Simulation summary

formula; symmetry; system; method; remark; result; measured
chromium(II) fluoride; #14; +2.25% strain applied along the [100] axis; r2SCAN; doubtful; hole effective mass (harmonic mean over directions) 5.195 m_0; -
MgZnO2; #156; -; PBEsol; without LO-TO splitting; highest-frequency Γ mode without LO–TO splitting 535 cm^-1; -
Mo4STe7; #156; -; rev-vdW-DF2; -; "cell parameter a 3.487 angstrom; length of lattice vector c 27.68 angstrom; density 7.459 g/cm³; average nearest-neighbor distance 2.682 angstrom"; -
WNbS3Te; #187; -; optB88-vdW; doubtful; density of electronic states g(E) within roughly 0.4 eV on either side of the Fermi level 0.403 states/eV per atom; -
zinc silicon nitride; #160; under biaxial strain of -1% in the (0001) plane; CHGNet 0.3.0 (machine-learned potential); -; cell volume per atom 10.6 Å^3/atom; -
tetragonal tungsten trioxide; #130; at a pressure of 4 GPa; PET-OMat-S (machine-learned potential); -; cell volume per atom 13.6 Å^3/atom; WO3 (P4/ncc) at ambient pressure: volume = 13.74 Å³/atom (diffraction)
wolframite indium tantalate; -; -; CHGNet 0.3.0 (machine-learned potential); -; lowest zone-centre optic mode frequency (negative when imaginary) 93.20 cm^-1; -
MnFeCoNi; #99; -; PBE; -; total magnetic moment per atom 0.94 Bohr magnetons per atom; MnFeCoNi (fcc, Fm-3m): saturation moment per atom = 0.19 μB (as-cast, not at 0 K)